DFT results

Formula & Space group & Case & experimental value & Method & Remark & Result \\
\hline
MgPb & Pmma & - & - & LDA (VWN) & - & average vF 11.28 10⁵ m/s \\
ordered Hf₀.₅Ti₀.₅N & Pmmn & - & - & r²SCAN & - & unit-cell parameter a 3.118 Å; b lattice parameter 4.390 Å; lattice parameter c 6.210 Å \\
T′-neodymium copper oxide & I4/mmm & - & - & GGA-PBE & - & magnetic moment per atom 0.8 μB per atom \\
BeGeAs2 & R3m & (11-20) surface, 3.8 Å film & - & LDA & - & CBM depth below vacuum 4.6 eV \\
SbTe(101̄0) surface & P3̄m1 & 5.0 Å film & - & GGA-PBEsol & - & ⟨dNN⟩ 2.815 Å; height difference between the highest and lowest nuclei in the film 4.525 Å; shortest interatomic distance d_min 2.711 Å \\
hexagonal H₂CdO₂ & - & 2D sheet, 3 layers & - & rev-vdW-DF2 & - & CBM depth below vacuum 2.7 eV \\
TiTaMo₂ & Fm3̄m & hafnium incorporated on the titanium sublattice, 1 in 8 & - & PET-MAD-S 1.6 (machine-learned potential) & - & substitution energy 0.2 eV \\
ordered Ge₀.₅Si₂.₅N₄ & I4̄ & neutral lithium interstitial defect, 28-atom cell, from the pure elements & - & PBE+D3 & doubtful: it includes the strain energy of another functional's geometry & E_f 3.7 eV \\
alpha-cristobalite silicon(IV) oxide & - & neutral oxygen vacancy, 24-atom cell & undoped SiO2 (amorphous, fused silica): band gap 9.0 eV (298 K) & HSE06@PBE & - & calculated widest gap in the density of states around EF 7.048 eV; calculated HOMO-LUMO energy gap ΔEHL 7.048 eV \\
SnSTe & P3m1 & 2D sheet, 4 layers & - & vdW-DF-cx & - & electron work function 5.6 eV \\
Zr₂CN & P4/mmm & - & - & r²SCAN+SOC & - & density of states within about 0.4 eV of the Fermi energy 0.222 states/eV per atom \\
Ba2ZrS4 & I4/mmm & - & - & GGA-PBEsol & - & mean atomic volume 27 Å³/atom \\
nisbite (nickel diantimonide) & - & (010) surface, 15.9 Å film & - & r²SCAN & - & electron work function 4.6 eV \\
B₂NP(112̄0) surface & R3m & 7.2 Å film & - & r²SCAN & - & ⟨dNN⟩ 1.632 Å; height difference between the highest and lowest nuclei in the film 6.609 Å; shortest interatomic distance d_min 1.475 Å \\
PbSb2O6-type SrSb2O6 & P-31m & neutral O interstitial, 27-atom cell & undoped SrSb2O6 (P-31m): band gap 5.0 eV (powder, optical) & HSE06@PBE & - & calculated widest gap in the density of states around EF 3.477 eV; calculated HOMO-LUMO energy gap ΔEHL 3.477 eV \\
ordered Si₀.₅Ge₁.₅N₂O & P1 & - & - & SevenNet-l3i5 (machine-learned potential) & - & formation enthalpy -0.8 eV/atom \\
monoclinic HfO2 & P21/c & (001) surface, 10.5 Å film & - & SCAN & doubtful: the cells may differ in a second way, such as a distortion that only some of them made, so their differences needn't come from the stated change & ionization potential 7.5 eV \\
spinel nickel orthogermanate & - & - & - & PET-OMat-S (machine-learned potential) & - & mean atomic volume 10 Å³/atom \\
La₄N₃HF₂ & Pm & - & - & HSE & - & calculated electronic band gap 2.3 eV \\
L10 NiFe & P4/mmm & (110) surface, 8.7 Å film & - & WC & - & density of states within about 0.2 eV of the Fermi energy 0.878 states/eV per atom; spin polarization around the Fermi energy -54.23 %; largest local magnetic moment (spin contribution) 2.899 μ_B \\
In4TeSeS2 & Cm & - & - & r²SCAN+D3(BJ) & - & mean atomic volume 30 Å³/atom \\
BiSc₂N₃ & Immm & - & - & GGA-PBE & - & mean atomic volume 13 Å³/atom \\
TiPdGe & P31m & - & - & GGA-PBE & - & density of states within about 0.4 eV of the Fermi energy 0.628 states/eV per atom \\
Co₃NiSi₈ & Pm3̄m & - & - & PW91 & doubtful & density of states within about 0.4 eV of the Fermi energy 0.289 states/eV per atom \\